Ga2AsSb (space group P3m1), at 6 GPa by r²SCAN+rVV10 → calculated band gap 0.00 eV; vs lab value: GaAs0.5Sb0.5 (alloy, F-43m) at ambient pressure: band gap = 0.81 eV
SiC (space group Imm2), -0.8% biaxial strain in the (100) plane by HSE06 hybrid DFT → calculated band gap 1.45 eV; vs lab value: unstrained SiC (phase not stated): band gap = 2.86 eV (single crystal, 300 K, optical absorption)
RuTiAl (space group I4mm), +2.25% shear strain between [110] and [001] by LAK → net magnetic moment 0.33 μB/atom
RbLaF4 (space group No. 123) by WC (remark: doubtful) → mean electron effective mass 4.20 m_e
rock-salt ZrN (space group Fm-3m) by DFT (PBEsol) → density of states within about 0.2 eV of the Fermi level 0.325 states/eV per atom, mean Fermi velocity 10.38 10⁵ m/s
Pb5Te3SSe (space group No. 8) by optB88-vdW (remark: doubtful: it includes the strain energy of another functional's geometry) → formation energy -0.50 eV/atom
Li2TlAlSe4 (space group I-4) by PET-OMAD-S (machine-learned potential) → lowest optical phonon at the zone centre (negative if imaginary) 54.38 cm⁻¹
gamma′-GaSe (space group R-3m), -1.5% biaxial strain in the (0001) plane by HSE06+D3 → lattice constant a 3.715 Å, lattice constant c 24.67 Å, density 5.023 g/cm³, mean distance to the nearest neighbour 2.443 Å, shortest distance from Ga to its first shell of neighbours 2.442 Å, longest distance from Ga to its first shell of neighbours 2.445 Å; vs lab value: unstrained GaSe (phase not stated): density = 5.03 g/cm³ (298 K)
HfRuIrAl (space group F-43m), +2% uniaxial strain along [111], other dimensions held by r2SCAN meta-GGA → energy relative to the unstrained cell 7.102 meV/atom, uniaxial stress, positive in tension 7.469 GPa
Hf2Ge (space group No. 140) by HSE12+SOC → calculated band gap 0.00 eV; vs lab value: band gap = 0 eV (metallic, no gap)
AgAlS2 (space group No. 115), at p = 0.5 GPa by BEEF-vdW → volume 21.8 Å³/atom; vs lab value: AgAlS2 (P3m1) at ambient pressure: volume = 18.14 Å³/atom (diffraction)
monoclinic Cu2SiS3 (space group Cc) by r2SCAN meta-GGA → shortest distance from Si to its first shell of neighbours 2.098 Å, longest distance from Si to its first shell of neighbours 2.247 Å